[MACE-MPA-0 (machine-learned potential)] Ag2CuPS4 [I-42m]: lowest zone-centre optic mode frequency (negative when imaginary) = 38.11 cm-1
[EAM (force field)] Ti4CoCu8Al3 [P4/mmm], at p = 4 GPa: volume = 14 A^3/atom
[r2SCAN-L] Fe [Fm-3m] (remark: doubtful: the cell isn't fully relaxed): total magnetic moment per atom = 2.5 μB/atom [expt.: Fe (bcc, Im-3m): saturation moment per atom 2.2 μB (0 K)]
[r2SCAN+rVV10] Pd2CuAl [P4/mmm]: volume = 13 A^3/atom
[HSE06] LiNbO3-type zinc metastannate, (11-20) in-plane biaxial strain of -0.75%: theoretical E_gap = 3.2 eV [expt.: unstrained ZnSnO3 (R3c): band gap 3.4 eV]
[HSE06] Sr3SnGe5P6 [Cm], on the lattice of Ca3SnGe5P6 (remark: doubtful: the gap is so narrow that the bands may be crossed or inverted): theoretical Eg (direct) = 0.519 eV
[PET-MAD-S 1.6+D3(BJ) (machine-learned potential)] MgCd3SeTe3 [R3m]: arithmetic mean of the Voigt and Reuss shear moduli = 13.75 GPa, Young's modulus (Voigt–Reuss–Hill average) = 37.19 GPa, stiffness matrix element C11 = 63.74 GPa, stiffness matrix element C12 = 32.37 GPa, stiffness matrix element C13 = 28.56 GPa, stiffness matrix element C33 = 70.61 GPa
[PBEsol] cubic perovskite lanthanum cobalt oxide: volume = 11 A^3/atom [expt.: volume 11.15 Å³/atom (diffraction)]
[HSE06] MgPd6Al [P4/mmm]: lowest zone-centre optic mode frequency (negative when imaginary) = 86.72 cm-1
[PBEsol] Y3PdNiCuIn3 [P-6]: incompressibility = 93 GPa
[HSE06] Mg2CdHg2Te5 [F222]: theoretical E_gap = 1.3 eV
[SCAN+rVV10] ScBiS3 [R3c], +2% biaxial strain in the (0001) plane (remark: doubtful): CBM effective mass = 0.66 mₑ
[HSE06+D3(BJ)] TaMo2S5Te [P3m1] (remark: doubtful: it includes the strain energy of another functional's geometry): heat of formation = -0.9 eV per atom
[PBEsol] Ga4S4SeTe [C2/m]: reflectance (589 nm) = 55.85 %, refractive index at 589 nm = 3.214, k (589 nm) = 3.371, refractive index at 193 nm = 1.253, k (193 nm) = 2.266
[HSE06] BeGePSb [Cc]: volume = 21 A^3/atom
[LDA] zinc cyanamide [P63/mmc]: theoretical E_gap = 1.5 eV [expt.: ZnCN2 (I-42d): band gap 4.32 eV (indirect gap)]
[SevenNet-l3i5 (machine-learned potential)] CaAl2Sb [P4/mmm] (remark: without LO-TO splitting): ω_max(Γ) = 225 cm-1
[TPSS] Ni3AuIn2 [P6/mmm]: N(E) within ~0.2 eV of EF = 0.799 states/eV per atom
[PBEsol] CsRbK2Sr4Bi4 [I4mm], (001) in-plane biaxial strain of +1.6%: volume = 47 A^3/atom
[PBEsol] PbZn5Te6 [P3m1]: volume = 30 A^3/atom
[PBEsol] BaAu4Sb2 [R-3m]: N(E) within ~0.2 eV of EF = 0.261 states/eV per atom
[HSE06+D3(BJ)] C10H6O6 [C2/c], at p = 6 GPa: lowest zone-centre optic mode frequency (negative when imaginary) = 83.96 cm-1
[optB86b-vdW] Hf4Se5S3 [Pm] (remark: doubtful: it includes the strain energy of another functional's geometry): heat of formation = -1.5 eV per atom
[HSE06] HfZrPtSe6 [Cm]: theoretical E_gap = 1.2 eV